First-principles data

cubic BP, +2.25% biaxial strain parallel to (001); HSE06 hybrid DFT; computed E$_g$^dir: 3.951 eV; vs measured: BP (F-43m): smallest direct gap 4.25 eV (film, photo- and electroreflectance)